Calculations on Ta₆W (space group Fmmm) with PBEsol yield a density of 17.35 g/cm3, a mean nearest-neighbour (NN) spacing of 2.796 Å, a length of lattice vector a of 3.252 Å, a unit-cell edge length b of 4.639 Å, a cell length c of 32.23 Å and a mean Ta-site bond distance (CN = 8) of 2.831 Å.
With PET-OMat-S+D3(BJ) (machine-learned potential), we obtain for a sheet of Zr2S3Se (-0.8% biaxial strain in its plane) a strain energy E_s of 1.475 meV atom⁻¹ and a mean in-plane 2D stress (positive = tensile) of -0.812 N/m.
With r2SCAN, we obtain for ZrTiN2 (space group P4/mmm) (at 3 GPa) a lowest zone-center optical phonon frequency (negative if imaginary) of 228.3 1/cm.
With MACE-MPA-0 (machine-learned potential), we obtain for GeSn (space group P6₃mc) (remark: without LO-TO splitting) a maximum zone-center phonon frequency (no LO-TO splitting) of 190 1/cm.
Calculations on In₆LaMn₃ (space group P2₁/m) with PBE yield a length of lattice vector a of 7.826 Å, a unit-cell edge length b of 4.513 Å, a cell length c of 12.73 Å and a lattice parameter β (conventional cell) of 90.70 °.
Calculations on Ag₂C₂MgO₆ (space group R3̄) with PW91 yield a calculated band-gap energy of 1.4 eV.
With PBEsol, we obtain for Bi₂Ge₂Te₅ (space group Cm) (+1% biaxial strain in the (010) plane) a distance from tellurium to the furthest atom in its first coordination sphere of 3.312 Å and a strain perpendicular to the (010) plane of -0.094 %.
Calculations on Ge₅PbSi₄ (space group I4̄m2) with r2SCAN yield a mean atomic volume of 23 Å3/atom.
With PBEsol, we obtain for IrRu₃ (space group P6̄m2) (remark: doubtful) a density of states within about 0.2 eV of the Fermi energy of 0.751 states/eV per atom, a mean magnitude of the group velocity on the Fermi surface of 6.130 10⁵ m/s, a polarization-averaged intraband plasma energy of 7.996 eV, a basal-plane Drude plasma energy ħω_p of 8.356 eV, a bare c-axis plasma frequency ω_p,c of 7.222 eV and a basal-plane resistivity scaling figure of merit (ρ_0λ) of 5.013 10⁻¹⁶ Ω m².
With CHGNet 0.3.0 (machine-learned potential), we obtain for CO₈Si₂Sn (space group C2) a mean atomic volume of 13 Å3/atom.
With r2SCAN, we obtain for O₆RuSr₂Zr (space group I4/m) (+3% biaxial strain in the (001) plane) a density of states within about 0.2 eV of the Fermi energy of 0.249 states/eV per atom, a spin polarization around the Fermi energy of -100 %, a maximum atom-resolved spin moment of 1.471 μ_B, a strain energy E_s of 21.29 meV atom⁻¹ and a mean in-plane normal stress in the tension-positive convention of 8.242 GPa.
Calculations on LiO₂V (space group R3̄m) (-1% uniaxial strain along [0001]) with revPBE yield a density of states within about 0.2 eV of the Fermi energy of 0.530 states/eV per atom and a mean magnitude of the group velocity on the Fermi surface of 2.845 10⁵ m/s.
Calculations on CrMnP₂S₆ (space group C2) (+1.5% biaxial strain in the (001) plane) with r2SCAN yield a calculated band-gap energy of 0.0 eV.
Calculations on CCd₄Fe₄O (space group Pmmm) with PBEsol yield a density of 7.581 g/cm3, a mean nearest-neighbour (NN) spacing of 2.255 Å, a length of lattice vector a of 4.061 Å, a unit-cell edge length b of 4.113 Å, a cell length c of 9.194 Å and a mean Cd-site bond distance (CN = 2) of 2.171 Å.
With HSE06@PBE, we obtain for MgCdZn2O4 (space group Pm) (+2% biaxial strain in the (100) plane) a calculated min. direct gap of 2.327 eV.
Calculations on Ba2TiSnO6 (space group P4/mmm) (+2% uniaxial strain along [001]) with r2SCAN yield a length of lattice vector a of 5.716 Å, a cell length c of 4.160 Å, a density of 6.563 g/cm3, a mean nearest-neighbour (NN) spacing of 2.180 Å, a min. O–1NN distance of 1.970 Å and a distance from oxygen to the furthest atom in its first coordination sphere of 2.080 Å.
Calculations on cubic perovskite O₃SrTi (+1% uniaxial strain along [001]) with rigid-ion Morse (force field) yield a mean atomic volume of 12 Å3/atom. Measurements on unstrained O3SrTi (Pm-3m) find a volume of 11.91 Å³/atom (diffraction).
With PBEsol, we obtain for Si-II a mean atomic volume of 15 Å3/atom. In experiments on Si (Fd-3m), the volume is 20.02 Å³/atom (300 K, diffraction).
With AM05, we obtain for AgAlS₂ (space group P3m1) (+2% uniaxial strain along [1-100]) a calculated min. direct gap of 1.943 eV. Experiment gives unstrained AgAlS2 (chalcopyrite, I-42d) a band gap of 3.13 eV.
With PBEsol, we obtain for As₂CdK₄ (space group R3̄m) (on the lattice of K4ZnAs2) a directionally averaged hole effective mass (harmonic mean) of 1.713 m_0.
Calculations on Mo (space group Im3̄m) with LDA yield a density of states within about 0.2 eV of the Fermi energy of 0.614 states/eV per atom and a mean magnitude of the group velocity on the Fermi surface of 8.197 10⁵ m/s.
Calculations on La₂O₆RuSc (space group P4/mmm) (at 3 GPa) with PBE yield a density of states within about 0.2 eV of the Fermi energy of 0.316 states/eV per atom and a spin polarization around the Fermi energy of -27.25 %.
With PET-MAD-S 1.6 (machine-learned potential), we obtain for SeTeZn₂ (space group R3m) a mean atomic volume of 26 Å3/atom.
With SCAN, we obtain for BrIn (space group Pm3̄m) a calculated min. direct gap of 1.422 eV. In the lab, BrIn (Cmcm) shows a smallest direct gap of 2.33 eV (2 K, polarised reflection).
Calculations on GeSSe (space group P2/m) with optB88-vdW yield a mean atomic volume of 22 Å3/atom.
With revTPSS, we obtain for Mg4SnSiO8 (space group P3m1) a directionally averaged hole effective mass (harmonic mean) of 3.188 m_0.
Calculations on half-Heusler NiSiTi with PBEsol yield a calculated band-gap energy of 0.8 eV.
Calculations on IrO₈Ru₃ (space group C2/m) (-0.75% biaxial strain in the (001) plane) with PBEsol yield a density of states within about 0.4 eV of the Fermi energy of 0.553 states/eV per atom, a strain energy E_s of 1.124 meV atom⁻¹ and a mean in-plane normal stress in the tension-positive convention of -2.171 GPa.
Calculations on KLaO₆Ru₂ (space group P4/mmm) with PBE (remark: doubtful: it includes the strain energy of another functional's geometry) yield an enthalpy of formation of -1.7 eV/atom.
Calculations on cubic InN with LAK yield a compression modulus of 125 GPa. When InN (wurtzite, P63mc) is measured, the bulk modulus is 140 GPa (300 K, adiabatic, derived from measured elastic constants).
With PBEsol, we obtain for SnTe₂Zn (space group R3̄m) (at 4 GPa) a volumetric change of -6.166 %.
Calculations on fluorite HfO₂ with PW91 yield a mean atomic volume of 11 Å3/atom. In the lab, HfO2 (Fm-3m) shows a volume of 11.15 Å³/atom (diffraction).